{"compound": "Mo2Ti", "space_group": "I4/mmm, No. 139", "method": "EAM (force field)", "remark": "without LO-TO splitting", "highest Γ-point phonon frequency [cm^-1]": 273}
{"compound": "α-Sn", "system": "(001) biaxial strain, ε = -0.5%", "method": "PET-OMAD-S (machine-learned potential)", "remark": "without LO-TO splitting", "highest Γ-point phonon frequency [cm^-1]": 185, "observed": "Sn (diamond cubic (alpha-Sn), Fd-3m): highest zone-centre phonon = 198 cm⁻¹ (film, 300 K, Raman spectroscopy)"}
{"compound": "zinc-blende ZnTe", "method": "PBEsol", "remark": "without LO-TO splitting", "highest Γ-point phonon frequency [cm^-1]": 182, "observed": "highest zone-centre phonon = 176.8 cm⁻¹ (inelastic neutron scattering at room temperature)"}
{"compound": "half-Heusler BiCoZr", "method": "PET-OMAD-S (machine-learned potential)", "remark": "without LO-TO splitting", "highest Γ-point phonon frequency [cm^-1]": 220}